Computed values

At the PET-OMAD-S (machine-learned potential) level, TiV₂Ga₃ (space group Cmmm) (+2.4% uniaxial strain along [010]) shows an atomic volume of 14.1 Å3/atom. According to DFT (LDA), Ti₆GaSn₂ (space group P6̄2m) has a ΔH_f of -0.39 eV atom⁻¹. At the DFT-r2SCAN level, PtAu₃ (space group C2/m) (+1.2% biaxial strain in the (001) plane) shows a lowest ω_opt(Γ) (< 0 if imaginary) of 53.87 1/cm. At the DFT-PBEsol level, Al₃B₂P₄Sb (space group R3m) shows a density of states within about 0.2 eV of the Fermi energy of 0.177 states/eV per atom. At the MACE-MPA-0 (machine-learned potential) level, ordered Cd₀.₅Zn₀.₅S₀.₇₅Te₀.₂₅ (space group R3m) (-3% biaxial strain in the (0001) plane, other dimensions held) (remark: without LO-TO splitting) shows a top zone-centre optical mode of 323 1/cm. At the PET-OMat-S (machine-learned potential) level, La₃YBi₄ (space group Cmmm) (+4.5% shear strain between [100] and [001]) shows an E_strain of 10.93 meV/atom and a shear stress component of 2.195 GPa. At the PET-OMat-S (machine-learned potential) level, InGa₂Al₃As₆ (space group P3m1) shows a Tr(κ_L)/3 at room temperature of 18.11 W/m·K, a basal-plane (⊥ c) lattice thermal conductivity at room temperature of 21.14 W/m·K, a lattice thermal conductivity parallel to c (300 K) of 12.05 W/m·K and an average lattice thermal conductivity of the isotopically pure crystal at room temperature of 18.27 W/m·K. According to DFT-HSE06, powellite (CaMoO₄) (-0.5% biaxial strain in the (110) plane) has a calculated electronic band gap of 5.04 eV. Experiment gives unstrained CaMoO4 (I41/a) a band gap of 3.87 eV (powder, optical band gap). At the EAM (force field) level, beta-W (+1% uniaxial strain along [110]) shows an E_strain of 0.973 meV/atom and a uniaxial stress (tension positive) of 2.079 GPa. According to PET-OMAD-S (machine-learned potential), Rb₃AgMg₄Sb₄ (space group I4mm) has an atomic volume of 31.9 Å3/atom. At the rev-vdW-DF2 level, Cs₃AuBr₂ (space group I4/mmm) (remark: without LO-TO splitting) shows a top zone-centre optical mode of 80 1/cm. At the DFT-PBEsol level, ordered Mg₀.₄Zn₀.₆Se₀.₈Te₀.₂ (space group R3m) shows a lowest ω_opt(Γ) (< 0 if imaginary) of 24.49 1/cm, a Tr(κ_L)/3 at room temperature of 5.448 W/m·K, a basal-plane (⊥ c) lattice thermal conductivity at room temperature of 6.601 W/m·K and an average lattice thermal conductivity of the isotopically pure crystal at room temperature of 5.656 W/m·K. At the DD-r2SCANH level, CO₂ (space group C2) (-2% biaxial strain in the (001) plane) shows a calculated E_g (direct) of 12.85 eV. According to DFT-r2SCAN, MgZr3As (space group Pm-3m) has an atomic volume of 25.4 Å3/atom. According to DFT-r2SCAN, Sr₂GaNbO₆ (space group Fm3̄m) has a calculated electronic band gap of 3.81 eV. Experiment gives Sr2GaNbO6 (I4/m) a band gap of 3.8 eV (powder, diffuse reflectance). At the DFT-PBEsol level, NiCd₂Zn₃O₆ (space group R3) shows a net magnetization of 0.17 Bohr magnetons per atom.